{"formula": "cubic Ni₃S₄", "sg": "Fd3̄m", "case": "pressurized to 12 GPa", "xc": "DFT-PBEsol", "V/N [Å3/atom]": 13.4, "lab value": "Ni3S4 (Fd-3m) at ambient pressure: volume = 15.10 Å³/atom (diffraction)"}
{"formula": "triclinic C₁₈H₁₆N₂O₄", "sg": "P1̄", "case": "(100) plane strained biaxially by -1%", "xc": "r2SCAN+D3(BJ)", "theoretical lowest direct bandgap [eV]": 2.832}
{"formula": "CoNi2Pd", "sg": "P4/mmm", "case": "-1% biaxial strain in the (001) plane", "xc": "DFT-PBEsol", "theoretical band gap [eV]": 0.00}
{"formula": "Sr3MnO", "sg": "Pm-3m", "xc": "DFT-HSE06", "remark": "doubtful", "spin polarization ratio near the Fermi energy [%]": 3.57}
{"formula": "hexagonal Ti₂PBi", "sg": "P6₃/mmc", "xc": "PET-MAD-S 1.6 (machine-learned potential)", "compression modulus [GPa]": 108}
{"formula": "U2TlSe6", "sg": "Immm", "xc": "DFT (LDA)", "remark": "doubtful: the k-mesh, or the interpolation on it, may be too coarse", "net magnetization [μB/atom]": 0.39}
{"formula": "trigonal CsAgPtF₆", "sg": "P312", "xc": "DFT-HSE06", "remark": "doubtful: it includes the strain energy of another functional's geometry", "formation energy from the elements [eV/atom]": -1.84}
{"formula": "tetragonal La₂CdZnSb₂O₂", "sg": "P4̄m2", "xc": "DFT-HSE06", "theoretical lowest direct bandgap [eV]": 1.044, "reciprocal of the direction-averaged inverse hole effective mass [mₑ]": 0.300}
{"formula": "tetragonal AlSc₂CSn", "sg": "P4/mmm", "xc": "DFT-r2SCAN", "formation energy from the elements [eV/atom]": -0.64}
{"formula": "TiRuPtCu", "sg": "Pmmm", "case": "at 6 GPa", "xc": "HSE12s", "density of states N(E) averaged over approximately E_F ± 0.2 eV [states/eV per atom]": 0.517, "Fermi velocity averaged over the Fermi surface [10⁵ m/s]": 4.038}
{"formula": "tetragonal AgZn₂GaSe₄", "sg": "I4̄2m", "xc": "r2SCAN+D3(BJ)", "theoretical band gap [eV]": 1.25}
{"formula": "orthorhombic Ni₄CuAl₃", "sg": "Pmmm", "xc": "HSE03", "V/N [Å3/atom]": 11.6}
{"formula": "monoclinic Sc₂GeO₅", "sg": "C2/c", "case": "+1% axial strain in the [010] direction", "xc": "DFT-r2SCAN", "static k value": 11.3}
{"formula": "moganite (SiO₂)", "xc": "DFT-HSE06", "theoretical band gap [eV]": 7.79, "lab value": "SiO2 (quartz, P3121): band gap = 9.0 eV (approximate)"}
{"formula": "TiMnPdCd", "sg": "Pmmm", "xc": "DFT (LDA)", "remark": "doubtful", "density of states N(E) averaged over approximately E_F ± 0.2 eV [states/eV per atom]": 0.816, "Fermi velocity averaged over the Fermi surface [10⁵ m/s]": 2.522, "spin polarization ratio near the Fermi energy [%]": -62.43, "highest spin magnetic moment among all atomic sites [Bohr magnetons]": 2.189}
{"formula": "triclinic V₉O₁₇", "sg": "P1̄", "xc": "DFT-PBEsol", "net magnetization [μB/atom]": 0.42}
{"formula": "PbGe4O9", "sg": "C2", "xc": "HSE12s", "theoretical lowest direct bandgap [eV]": 5.507, "VRH shear modulus G [GPa]": 53.95, "E_Hill [GPa]": 140.6, "VRH Poisson's ratio": 0.302, "longitudinal sound velocity v_l (polycrystalline) [km s⁻¹]": 5.621, "polycrystalline shear wave velocity [km s⁻¹]": 2.991}
{"formula": "monoclinic SnSeO₅", "sg": "C2/c", "case": "pressurized to 1.5 GPa", "xc": "DFT-HSE06", "strong-absorption onset (α = 10 μm⁻¹) [eV]": 5.268, "reflectance at 589 nm [%]": 8.316, "refractive index at 589 nm": 1.810, "extinction coefficient at 589 nm": 0.000, "refractive index at 193 nm": 1.984, "extinction coefficient at 193 nm": 0.433}
{"formula": "TlGeTe3", "sg": "P21/m", "case": "at 1.5 GPa", "xc": "PET-OMat-S (machine-learned potential)", "remark": "doubtful: the cells may differ in a second way, such as a distortion that only some of them made, so their differences needn't come from the stated change", "V/N [Å3/atom]": 30.1}
{"formula": "monoclinic In₂Al₆N₄Sb₃As", "sg": "Cm", "xc": "DFT-PBEsol", "V/N [Å3/atom]": 19.9}
{"formula": "tetragonal Ba₂In₇Sn", "sg": "P4̄m2", "case": "-1% axial strain in the [110] direction", "xc": "DFT-PBEsol", "E_strain [meV per atom]": 0.477, "σ (uniaxial, tension positive) [GPa]": -0.501}
{"formula": "monoclinic Rb₂Ga₂As₂O", "sg": "C2/m", "case": "with the lattice vectors of Rb₂In₂As₂O", "xc": "DFT-PBEsol", "median photon energy of the optical transitions [eV]": 3.067}
{"formula": "Ag2Li2TiS4", "sg": "Cm", "xc": "DFT-PBEsol", "V/N [Å3/atom]": 20.4}
{"formula": "orthorhombic Zr₃AlTe", "sg": "Cmcm", "xc": "DFT-r2SCAN", "formation energy from the elements [eV/atom]": -0.47}
{"formula": "trigonal MgPbSnS₃", "sg": "P3m1", "xc": "DFT (LDA)", "formation energy from the elements [eV/atom]": -0.86}
{"formula": "orthorhombic Sc₃IrGaAl₂SnGe", "sg": "Ima2", "xc": "PET-OMat-S (machine-learned potential)", "V/N [Å3/atom]": 18.8}
{"formula": "tetragonal KScNb₂O₆", "sg": "I4̄2m", "xc": "vdW-DF-C09", "density of states N(E) averaged over approximately E_F ± 0.2 eV [states/eV per atom]": 0.601}
{"formula": "monoclinic C₂F₃N", "sg": "P2₁/c", "case": "pressurized to 1.5 GPa", "xc": "r2SCAN+D3(BJ)", "V/N [Å3/atom]": 12.6}
{"formula": "tetragonal Rb₂AuBr₇", "sg": "I4/mmm", "xc": "DFT-PBEsol", "V/N [Å3/atom]": 34.6}
{"formula": "Cu5RuAl6", "sg": "Cmmm", "xc": "DFT-HSE06", "compression modulus [GPa]": 137}
{"formula": "rhombohedral Ag₃Cu₂NiSn₂", "sg": "R3m", "case": "pressurized to 16 GPa", "xc": "DFT-r2SCAN", "density of states N(E) averaged over approximately E_F ± 0.2 eV [states/eV per atom]": 0.281}
{"formula": "tetragonal Zr₄N₂O₅", "sg": "I4cm", "xc": "MACE-MPA-0 (machine-learned potential)", "frequency of the lowest Γ-point optical mode (negative values denote imaginary frequencies) [cm⁻¹]": 108.3}